First-principles data

crystal & space group & case & experiment & method & remark & result \\
\hline
Ga1 In2 S9 Sc3 & - & isolated sheet & - & DFT-PBEsol & doubtful & ionization potential 7.11 eV \\
orthorhombic Cd1 Cu1 I1 P1 & Pmm2, No. 25 & at 1 GPa & - & DFT-r2SCAN & - & lattice constant a 3.757 Å; lattice constant b 4.256 Å; lattice constant c 6.454 Å; density 5.371 g/cm³; mean distance to the nearest neighbour 2.415 Å; mean distance from the Cd site to its 2 nearest neighbours 2.483 Å \\
monoclinic ZrO2 & P21/c & +2.25% biaxial strain in the (001) plane, other dimensions held & - & rigid-ion Morse (force field) & - & energy relative to the unstrained cell 23.32 meV/atom; mean in-plane stress, positive in tension 13.36 GPa \\
cubic LaN (lanthanum nitride) & Fm-3m, No. 225 & on the lattice of HoN & - & DFT-PBE & - & density of states within about 0.2 eV of the Fermi level 0.368 states/eV per atom; mean Fermi velocity 6.077 10⁵ m/s \\
tetragonal I6 Li1 Na2 Sb1 & P4/m, No. 83 & - & - & DFT-PBE & - & formation energy -0.88 eV/atom \\
orthorhombic Cd3 Se2 Te2 Zn1 & Cmm2, No. 35 & - & - & DFT-PBE & - & calculated smallest direct gap 0.452 eV \\
orthorhombic O5 Ta1 V1 & Cmcm, No. 63 & - & O5 Ta1 V1 (Pnma): volume 16.19 Å³/atom (diffraction) & PBE+U & - & volume 16.3 Å³/atom \\
thiogallate-type cadmium thioaluminate & - & +1.2% biaxial strain in the (110) plane & - & DFT-PBEsol & - & electron effective mass 0.26 m_e \\
Br1 I1 Ni1 & - & isolated sheet, +4% biaxial strain in its plane & - & HSEsol & - & calculated band gap 2.52 eV \\
InFeO3 & R32 & +3% uniaxial strain along [0001], other dimensions held & - & DFT-PBE & - & magnetic moment 0.00 μB/atom \\
trigonal Mg4 S9 Ta2 & P-3c1, No. 165 & - & - & DFT-PBEsol & - & volume 19.7 Å³/atom \\
cubic Cl6 Cu1 Ga1 K2 & Fm-3m, No. 225 & at 3 GPa & - & PBE+D3(BJ) & - & volume 22.0 Å³/atom \\